First-principles data

* LaP (Fm-3m), on the lattice of AmP: MS-B86bl DOS near EF (about ±0.2 eV) 0.125 states/eV per atom
* KIrS2 (R-3m): PBEsol mean atomic volume 19.4 Å^3/atom
* Ba2YNbO6 (Fm-3m), +1.6% biaxial strain in the (001) plane: PBEsol elastic strain energy 7.143 meV per atom, mean in-plane stress (negative in compression) 4.920 GPa
* L12 USn3: PBEsol+SOC (remark: not the ground state; doubtful) net magnetic moment μ 0.22 μB per atom
* UAsS (P4/nmm, #129): PBEsol+SOC (remark: doubtful) calculated band gap 0.00 eV [experiment: band gap 0 eV (a metal, no gap)]
* VNb7 (P4/mmm, #123): HSE06 E_f 0.04 eV/atom
* strontium aluminum niobate (Sr2AlNbO6) (Fm-3m, #225), -3% biaxial strain parallel to (001): PBEsol elastic strain energy 26.02 meV per atom, mean in-plane stress (negative in compression) -12.48 GPa
* antimony trifluoride (SbF3) (Ama2, #40): HSE06+D3 (remark: doubtful: two programs disagree under rev-vdW-DF2) b-axis length 7.452 Å, unit-cell parameter c 5.009 Å [experiment: a = 7.26, b = 7.46, c = 4.95 Å (diffraction, on the paper's own axes)]
* Ti7Ni (Im-3m, #229): LDA DOS near EF (about ±0.2 eV) 2.070 states/eV per atom
* Ti5NbFe6 (Immm): r²SCAN (remark: doubtful: it includes the strain energy of another functional's geometry) E_f -0.17 eV/atom
* chalcopyrite silver aluminum sulfide (I-42d, #122), external pressure of 2 GPa: HSE12 calculated min. direct gap 3.666 eV [experiment: AgAlS2 (I-42d) at ambient pressure: band gap 3.13 eV (single crystal, room-temperature gap)]
* Sr2NiTaO6 (Fm-3m, #225): CHGNet 0.3.0 (machine-learned potential) compression modulus 133 GPa
* C8H6N2S6 (P21/c), at 1 GPa: LDA average electron effective mass 0.63 m_0
* lithium orthoantimonate (Li3SbO4) (I4/mmm, #139): LDA (remark: doubtful: it includes the strain energy of another functional's geometry) E_f -2.09 eV/atom
* ordered Tl2Cd0.5Hg0.5SiSe4 (P-42m, #111), at the lattice parameters of Tl4CdHgSi2Te8: GW (G0W0@r2SCAN) calculated min. direct gap 1.932 eV, median photon energy of the optical transitions 5.067 eV
* Ni2Cu3 (Immm), -1% biaxial strain in the (100) plane: PBEsol lattice parameter along the a axis 2.499 Å, b-axis length 3.493 Å, unit-cell parameter c 12.31 Å, D_calc 9.523 g/cc, ⟨dNN⟩ 2.433 Å, distance from nickel to the closest atom in its first coordination shell 2.422 Å